Simulation summary

SrCdNi$_{4}$O$_{8}$ [Imm2]
functional: DFT (r2SCAN)
largest spin moment on one atom: 1.730 μB

MnMg [Pm-3m]
functional: r2SCAN+rVV10
remark: not the ground state
largest spin moment on one atom: 4.050 μB

Na3LiV2O7 [C2221]
functional: DFT (r2SCAN)
largest spin moment on one atom: 0.000 μB

Na$_{2}$TlFeF$_{6}$ [P2$_{1}$/c]
functional: PBE+U
largest spin moment on one atom: 4.420 μB

Cs2Ni2Cl3I3 [Cm], spins ferromagnetic
functional: vdW-DF
largest spin moment on one atom: 1.385 μB

Pb$_{2}$TiRuO$_{6}$ [Pmm2], -1.6% biaxial strain parallel to (001)
functional: vdW-DF-cx
largest spin moment on one atom: 0.235 μB

CuAl2O4 [Fd-3m]
functional: DFT (LDA)
largest spin moment on one atom: 0.621 μB

Cs$_{2}$AgFeF$_{6}$ [P$\bar{3}$m1]
functional: DFT (r2SCAN)
largest spin moment on one atom: 4.260 μB

MnNiZn$_{2}$Te$_{4}$ [Pmm2], (001) in-plane biaxial strain of +2%, no out-of-plane cell relaxation
functional: DFT (PBEsol)
remark: doubtful
largest spin moment on one atom: 3.978 μB

alpha-iron(III) oxide
functional: DFT (PBE)
remark: doubtful: the run may have ended in a false, metastable or unconverged electronic or spin state
largest spin moment on one atom: 3.573 μB
expt.: ordered moment 4.9 μB (α, for Fe, 4.2 K)

bismuth manganite [R3]
functional: DFT (PBE)
remark: not the ground state
largest spin moment on one atom: 4.105 μB
expt.: BiMnO3 (monoclinic perovskite, C2): ordered moment 3.2 μB (for Mn, 20 K, neutron powder diffraction)

RbK2VF7 [P4/mbm]
functional: PBE+U
largest spin moment on one atom: 0.980 μB

Fe$_{2}$Ir$_{2}$O$_{7}$ [Fd$\bar{3}$m]
functional: DFT (r2SCAN)
largest spin moment on one atom: 4.070 μB

AgCrSiO$_{4}$ [Pnma]
functional: PBE+U
largest spin moment on one atom: 2.950 μB

LaFe3B4O12 [R32], +1.5% biaxial strain in the (0001) plane, other dimensions held
functional: PBEsol+U
remark: not the ground state
largest spin moment on one atom: 4.264 μB

VSeTe, sheet
functional: DFT (r2SCAN)
largest spin moment on one atom: 1.213 μB

Cr$_{4}$MnO$_{10}$ [C2/m]
functional: DFT (r2SCAN)
largest spin moment on one atom: 3.290 μB

VO2 [I4/m], at 10 GPa
functional: HSE03
largest spin moment on one atom: 0.776 μB

SrLa2Cr2O7 [I4/mmm]
functional: DFT (r2SCAN)
largest spin moment on one atom: 2.750 μB

lutetium chromite [Pnma], at p = 3 GPa
functional: PBE0
remark: not the ground state
largest spin moment on one atom: 2.407 μB
expt.: LuCrO3 (Pnma) at ambient pressure: ordered moment 2.51 μB (for Cr, 4.2 K)

La$_{2}$NiAlO$_{6}$ [P4/mmm]
functional: DFT (PBE)
remark: doubtful
largest spin moment on one atom: 0.196 μB

MgCoO$_{3}$ [R$\bar{3}$]
functional: AM05
largest spin moment on one atom: 0.724 μB

LuMn$_{2}$Fe$_{2}$Ge$_{2}$ [P2$_{1}$2$_{1}$2]
functional: DFT (PBE)
largest spin moment on one atom: 2.340 μB

nickel thiophosphate [C2/m]
functional: DFT (LDA)
largest spin moment on one atom: 0.917 μB
expt.: ordered moment 1.05 μB (monoclinic layered honeycomb, for Ni, quoted from earlier experiment)